{"compound": "zinc-blende indium phosphide", "space_group": "F-43m, No. 216", "method": "optB86b-vdW", "mean atomic volume [Å³/atom]": 25.9, "measured": "volume 25.41 Å³/atom (diffraction)"}
{"compound": "Ti4NiAg", "space_group": "P4/mmm", "system": "-2% biaxial strain in the (110) plane", "method": "r²SCAN+rVV10", "mean atomic volume [Å³/atom]": 15.4}
{"compound": "CsPbBr3", "space_group": "P4/mbm", "system": "-3% uniaxial strain along [001], other dimensions held", "method": "DFT (LDA)", "remark": "doubtful: the result may have an error that comes from the set-up or the analysis", "electron effective mass m* [m_e]": 0.25}
{"compound": "ordered SnSe0.75Te0.25", "system": "2D form", "method": "SCAN+rVV10", "EA [eV]": 3.36}
{"compound": "trigonal SnTiPtSe6", "space_group": "P-31m, No. 162", "method": "rev-vdW-DF2", "mean atomic volume [Å³/atom]": 23.2}
{"compound": "rhombohedral ordered Ge0.5Sn0.5Pb3C3", "space_group": "R3m, No. 160", "method": "SevenNet-0 (machine-learned potential)", "c44 [GPa]": 5.19, "Poisson's ratio νH in the Hill approximation": 0.414}
{"compound": "orthorhombic Ti4IrZn3", "space_group": "Pmmm, No. 47", "method": "DFT-PBEsol", "mean density of states in a window of roughly ±0.2 eV centred on EF [states/eV per atom]": 0.860, "polycrystalline shear modulus in the Voigt-Reuss-Hill approximation [GPa]": 40.45, "polycrystalline Young's modulus (Hill) [GPa]": 111.0, "Poisson's ratio νH in the Hill approximation": 0.373, "longitudinal wave speed cL in a polycrystal [km/s]": 4.937, "transverse sound velocity vt of the polycrystalline aggregate [km/s]": 2.224}
{"compound": "rhombohedral Zr2Fe3Ni", "space_group": "R-3m, No. 166", "method": "hybrid DFT (HSE06)", "remark": "not the ground state", "magnetization M [Bohr magnetons per atom]": 1.46}
{"compound": "monoclinic AgSn2InTe4", "space_group": "P2/m, No. 10", "method": "hybrid DFT (HSE06)", "mean density of states in a window of roughly ±0.2 eV centred on EF [states/eV per atom]": 0.330}
{"compound": "A15 V3Sn", "system": "-1% biaxial strain parallel to (111)", "method": "DFT (r2SCAN)", "calculated band gap [eV]": 0.00, "measured": "unstrained V3Sn (A15, Pm-3n): band gap 0 eV (a metal, no gap)"}
{"compound": "tetragonal Sr2Ca2Bi2Se", "space_group": "I4/mmm, No. 139", "method": "DFT-PBEsol", "remark": "without LO-TO splitting", "top zone-centre optical mode [cm^-1]": 346}
{"compound": "rhombohedral Zr2Ti2CN3", "space_group": "R3m, No. 160", "method": "WC", "mean density of states in a window of roughly ±0.2 eV centred on EF [states/eV per atom]": 0.353}